First-principles data

Ti2Co2NiSi4 (P-3m1) by r²SCAN+rVV10 => DOS within ~0.4 eV of EF 0.421 states/eV per atom
cubic IrNiSi (F-43m), Sb-on-Si substitution, site fraction 1/8 by DFT-LDA (remark: doubtful: it includes the strain energy of another functional's geometry) => substitutional energy 2.90 eV
Pt5Se8Te2 (P-1), S substituting for Se (site 1 of 4), 1 in 16 by rev-vdW-DF2 (remark: doubtful: it includes the strain energy of another functional's geometry) => substitutional energy -0.18 eV
monoclinic ZrSnO4(001) surface (C2/c), 5.7 Å thick film by HSE => mean distance to the closest neighbouring atom 2.032 Å, separation of the film's two opposite outermost atomic planes 4.923 Å, minimum atomic pair distance r_min 1.995 Å
monoclinic InGaTe3 (C2) by GGA-PBEsol => computed direct band gap 0.320 eV
tetragonal MgHfBi (I4/mmm), Mo-on-Hf substitution, site fraction 1/10 by DFT-LDA => DOS within ~0.4 eV of EF 0.452 states/eV per atom
tetragonal BaScAs (P4/nmm) by GGA-PBEsol => DOS within ~0.4 eV of EF 1.083 states/eV per atom
monoclinic GeO2(001) surface (C2/m), 6.0 Å thick film by HSE => surface formation energy 0.56 J m-2
triclinic ordered Sn3Te1.5Se0.5S2 (P1) by HSE => computed energy gap 0.00 eV
hexagonal MoTe2 (P-6m2) by rVV10 => cell volume per atom 26.8 Å3/atom [observed: MoTe2 (P63/mmc): volume 24.96 Å³/atom (diffraction)]
orthorhombic CsNa2F3(010) surface (Immm), 11.4 Å thick film by WC (remark: doubtful: it includes the strain energy of another functional's geometry) => surface formation energy 0.26 J m-2
CoNi2Sb (P4/mmm) by MACE-MPA-0 (machine-learned potential) => shear modulus (VRH average) 74.51 GPa, Young's modulus (Voigt–Reuss–Hill average) 194.3 GPa, second-order elastic constant C11 225.8 GPa, second-order elastic constant C12 121.8 GPa, second-order elastic constant C13 126.7 GPa, second-order elastic constant C33 299.4 GPa
trigonal LaY2Ga6 (P-31m), neutral La-on-Y antisite defect, 27-atom host supercell, chemical potentials taken from the elemental phases by HSE (remark: doubtful: it includes the strain energy of another functional's geometry) => defect formation enthalpy ΔHf -0.09 eV
tetragonal Ir3CuAl4(110) surface (P4/mmm), 8.4 Å thick film by r²SCAN => vacuum work function 5.08 eV
MoNi5 (Cmmm), Pt substituting for Ni (site 3 of 3), 1 in 30 by r²SCAN+rVV10 => DOS within ~0.4 eV of EF 1.022 states/eV per atom
hexagonal SrNiO3(10-10) surface (P63mc), 18.5 Å thick film by r²SCAN => valence band maximum below the vacuum level 4.48 eV
monoclinic Mg2SbAsTe4Br2 (Cm) by r²SCAN => formation energy from the elements -0.72 eV atom⁻¹
monoclinic NiCu4Al2(010) surface (Cm), 8.9 Å thick film by HSE => DOS within ~0.2 eV of EF 0.249 states/eV per atom
monoclinic Ni3Cu7(010) surface (C2/m), 3.5 Å thick film by DFT-LDA => DOS within ~0.2 eV of EF 1.062 states/eV per atom
triclinic Ag3SbF12 (P-1), neutral vacancy on the Ag sublattice (2-fold site), 32-atom host supercell, chemical potentials taken from the elemental phases by SevenNet-0 (machine-learned potential) => defect formation enthalpy ΔHf 3.34 eV
tetragonal Ca2PtZn3Ga4 (P-4m2), neutral Ga-on-Ca antisite defect, 30-atom host supercell, chemical potentials taken from the elemental phases by PET-OMat-S (machine-learned potential) => defect formation enthalpy ΔHf 2.35 eV
rutile NiF2 by LDA+U => maximum site-projected spin moment 1.829 μB [observed: ordered moment 2 μB (rutile, for Ni)]
La5IrGa2 (Pbam), (100) surface, 11.9 Å film by HSE12s => computed energy gap 0.00 eV
trigonal Ga4NP2As (P3m1), neutral Ga interstitial, 32-atom simulation cell by vdW-DF3-opt2 => DOS within ~0.4 eV of EF 0.105 states/eV per atom